Ta$_2$NbWO$_8$ (space group Imm2), biaxially strained by +0.8% in the (001) plane by PBEsol => cell length a 7.009 angstrom, lattice constant b 7.012 angstrom, length of lattice vector c 5.665 angstrom, density 9.145 g/cm^3, mean distance to the closest neighbouring atom 2.003 angstrom, distance from oxygen to the closest atom in its first coordination shell 1.977 angstrom
TaNbO5 (space group P2/m) by PBEsol => cell length a 3.829 angstrom, lattice constant b 3.848 angstrom, length of lattice vector c 13.00 angstrom, density 6.134 g/cm^3, mean distance to the closest neighbouring atom 1.924 angstrom, β (conventional cell) 90.67 deg
Eu$_2$Pd$_5$Ge$_4$ (space group Cmce) by PBE+U => cell length a 10.43 angstrom, lattice constant b 14.47 angstrom, length of lattice vector c 5.914 angstrom
alpha-quartz germania, biaxially strained by +2.4% in the (0001) plane by LDA => cell length a 4.994 angstrom, length of lattice vector c 5.582 angstrom, density 4.324 g/cm^3, mean distance to the closest neighbouring atom 1.755 angstrom, distance from oxygen to the closest atom in its first coordination shell 1.755 angstrom, maximum first-shell bond length around oxygen 1.761 angstrom [measured: unstrained GeO2 (α-quartz type, P3121): a = 4.987, c = 5.652 Å (299 K), density = 4.228 g/cm³ (298 K)]
Ge$_2$SiN$_4$ (space group P2$_1$/m), biaxially strained by -1.5% in the (001) plane by PBE => cell length a 7.819 angstrom, lattice constant b 2.999 angstrom, length of lattice vector c 8.006 angstrom, density 4.635 g/cm^3, mean distance to the closest neighbouring atom 1.778 angstrom, distance from germanium to the closest atom in its first coordination shell 1.825 angstrom
W$_2$S$_3$Te (space group Pmc2$_1$) by PBE+D3(BJ) => cell length a 3.239 angstrom, lattice constant b 5.569 angstrom, length of lattice vector c 12.80 angstrom, density 8.506 g/cm^3, mean distance to the closest neighbouring atom 2.458 angstrom, distance from sulfur to the closest atom in its first coordination shell 2.401 angstrom
magnesium metagermanate ilmenite, at a pressure of 2.5 GPa by r2SCAN => cell length a 4.927 angstrom, length of lattice vector c 13.65 angstrom, density 5.031 g/cm^3, mean distance to the closest neighbouring atom 1.890 angstrom, mean bond length between the Ge site and its 6 nearest neighbours 1.904 angstrom [measured: MgGeO3 (R-3) at ambient pressure: a = 4.938, c = 13.743 Å (diffraction); MgGeO3 (ilmenite, R-3) at ambient pressure: density = 4.97 g/cm³]
TiMoSe$_2$Te$_2$ (space group P-6m2) by PBE+D3(BJ) => cell length a 3.409 angstrom, length of lattice vector c 13.30 angstrom, density 6.909 g/cm^3, mean distance to the closest neighbouring atom 2.647 angstrom, distance from titanium to the closest atom in its first coordination shell 2.738 angstrom, maximum first-shell bond length around titanium 2.738 angstrom
In3GaTe2Se2 (space group P3m1), +1% biaxial strain in the (0001) plane by PBE+D3(BJ) => cell length a 4.155 angstrom, length of lattice vector c 16.85 angstrom, density 5.454 g/cm^3, mean distance to the closest neighbouring atom 2.707 angstrom, distance from gallium to the closest atom in its first coordination shell 2.629 angstrom, maximum first-shell bond length around gallium 2.704 angstrom
Ti$_2$NbVSi$_4$ (space group Pmmm), biaxially strained by -3% in the (001) plane by PBE => cell length a 3.408 angstrom, lattice constant b 4.266 angstrom, length of lattice vector c 7.789 angstrom, density 5.160 g/cm^3, mean distance to the closest neighbouring atom 2.566 angstrom, distance from silicon to the closest atom in its first coordination shell 2.530 angstrom
InI (indium(I) iodide) (space group Cmcm) by r2SCAN => cell length a 4.881 angstrom, lattice constant b 12.89 angstrom, length of lattice vector c 4.818 angstrom, density 5.298 g/cm^3, mean distance to the closest neighbouring atom 3.222 angstrom, shortest interatomic distance involving In 3.222 angstrom [measured: a = 4.763, b = 12.781, c = 4.909 Å (diffraction, on the paper's own axes), density = 5310 kg/m³]
Ag$_6$GeCrS$_8$ (space group Pm), biaxially strained by -1% in the (010) plane by PBEsol => cell length a 6.487 angstrom, lattice constant b 7.781 angstrom, length of lattice vector c 6.654 angstrom, density 5.084 g/cm^3, mean distance to the closest neighbouring atom 2.272 angstrom, distance from sulfur to the closest atom in its first coordination shell 2.083 angstrom
WMoO$_4$ (space group Cmmm), uniaxial strain ε = +1.5% along [010] by PBE => cell length a 7.014 angstrom, lattice constant b 7.149 angstrom, length of lattice vector c 2.707 angstrom, density 8.412 g/cm^3, mean distance to the closest neighbouring atom 1.994 angstrom, distance from tungsten to the closest atom in its first coordination shell 1.958 angstrom
SnGe$_2$Si$_7$ (space group R3m) by PBEsol => cell length a 3.947 angstrom, length of lattice vector c 48.50 angstrom, density 3.507 g/cm^3, mean distance to the closest neighbouring atom 2.386 angstrom
In$_6$Ga$_6$TeS$_2$Se$_9$ (space group P31m) by PBE+D3(BJ) => cell length a 6.724 angstrom, length of lattice vector c 16.58 angstrom, density 5.141 g/cm^3, mean distance to the closest neighbouring atom 2.553 angstrom, distance from indium to the closest atom in its first coordination shell 2.518 angstrom, maximum first-shell bond length around indium 2.796 angstrom
cubic strontium disilicide by PBEsol => cell length a 6.498 angstrom, density 3.482 g/cm^3, mean distance to the closest neighbouring atom 2.664 angstrom, distance from silicon to the closest atom in its first coordination shell 2.380 angstrom, maximum first-shell bond length around silicon 2.380 angstrom [measured: a = 6.54 Å (SrSi2 type), density = 3.35 g/cm³ (cubic)]